compound  space group  system  experimental value  functional  remark  result
GaPO4  I-4  -  -  PBEsol  without LO-TO splitting  highest Γ-point phonon frequency 1034 1/cm
In2O  Pn-3m  -  -  r2SCAN  -  electronic DOS in a window of about ±0.2 eV centered on the Fermi energy 0.411 states/eV per atom; C11 87.18 GPa; C12 49.33 GPa; C44 -6.66 GPa
HgGeSe2  Pmn2_1  (001) plane strained biaxially by +2.4%, remaining dimensions unchanged  -  PBEsol  -  m_e* 0.24 m_e
2H-GaSb  -  -1.5% [0001] uniaxial strain  GaSb (F-43m): highest zone-centre phonon = 226 cm⁻¹ (by Raman scattering, on a bulk sample)  PBE  without LO-TO splitting  highest Γ-point phonon frequency 208 1/cm
Ag2CuTi  P4/mmm  at 16 GPa  -  PBEsol  doubtful  electronic DOS in a window of about ±0.2 eV centered on the Fermi energy 1.268 states/eV per atom; maximum site-projected spin moment 1.057 Bohr magnetons
ZrGeO4  I-4m2  +1.5% biaxial strain in the (110) plane  -  LDA  -  E(ε) − E(0) 3.729 meV per atom; mean biaxial stress (tension positive) 3.341 GPa
Al3InP4  P-43m  +1% (001) biaxial strain  -  GW (G0W0@PBEsol)  -  theoretical min. direct gap 2.147 eV
gamma-CuTi-type ZrAg  -  -  volume = 19.85 Å³/atom (diffraction)  EAM (force field)  doubtful: it relaxed to a cell whose proportions differ from the given one's by over 8%  atomic volume 20.4 A^3/atom
SnGeSi6  R3m  -  -  SevenNet-0 (machine-learned potential)  -  atomic volume 22.2 A^3/atom
CuPt-ordered Ga2SbAs  R3m  -  -  PET-OMAD-S (machine-learned potential)  -  atomic volume 25.6 A^3/atom
HfZrCN  P4/mmm  at 1.5 GPa  -  PBE  -  lowest zone-center optical phonon frequency (negative if imaginary) 184.0 1/cm
Pt5NiGe2Si  Pm  -  -  PBEsol  -  electronic DOS in a window of about ±0.2 eV centered on the Fermi energy 0.255 states/eV per atom
HgCd4S4Se  I-4m2  -  -  HSEsol  -  theoretical min. direct gap 1.603 eV
Ru4Pt2NiAl7  P4mm  -1.6% [110] uniaxial strain  -  r2SCAN  -  cell parameter a 3.001 Å; c 20.56 Å; ρ 9.346 g cm⁻³; mean nearest-neighbour distance 2.528 Å; shortest center-to-vertex distance in the Pt coordination polyhedron 2.593 Å; longest center-to-vertex distance in the Pt coordination polyhedron 3.001 Å
AuNi3  R-3m  -  -  PET-OMat-S (machine-learned potential)  without LO-TO splitting  highest Γ-point phonon frequency 273 1/cm
ZnO  F-43m  -  band gap = 3.27 eV (zinc blende)  HSE06@PBE  -  theoretical min. direct gap 2.436 eV